Computed values

With HSE06, we obtain for hcp Mg (P6₃/mmc) a cell volume per atom of 23 Å^3/atom. As measured, it has a volume of 23.24 Å³/atom (diffraction).

Calculations on Al₂₀Ti₂La (Fd3̄m) with vdW-DF-cx yield a cell volume per atom of 17 Å^3/atom. In experiments on Al20Ti2La (Fd-3m), the volume is 17.52 Å³/atom (298 K, diffraction).

With rVV10, we obtain for hcp Hf (P63/mmc) a cell volume per atom of 23 Å^3/atom. In experiments on Hf (P63/mmc), the volume is 22.38 Å³/atom (diffraction).

With BLYP, we obtain for CuSr₂O₂Cl₂ (I4/mmm) a cell volume per atom of 20 Å^3/atom. Experiment gives it a volume of 17.63 Å³/atom (diffraction).

Calculations on PbB₄O₇ (Pmn2₁) with PBE yield a cell volume per atom of 9 Å^3/atom. Experiment gives PbB4O7 (Pmn21) a volume of 8.58 Å³/atom (293 K, diffraction).

Calculations on AlB2-type ThSi₂ with PET-OMat (a learned potential that was trained on PBE), at its own relaxed structure and not DFT's yield a cell volume per atom of 20 Å^3/atom. In experiments on it, the volume is 20.38 Å³/atom (diffraction).

With r²SCAN0, we obtain for Bi2Mo2O9 (P21/c) a cell volume per atom of 15 Å^3/atom. In the lab, it shows a volume of 14.81 Å³/atom (diffraction).

With SCAN, we obtain for Nd3Ga3Ge2O10S3 (P-62c) a cell volume per atom of 15 Å^3/atom.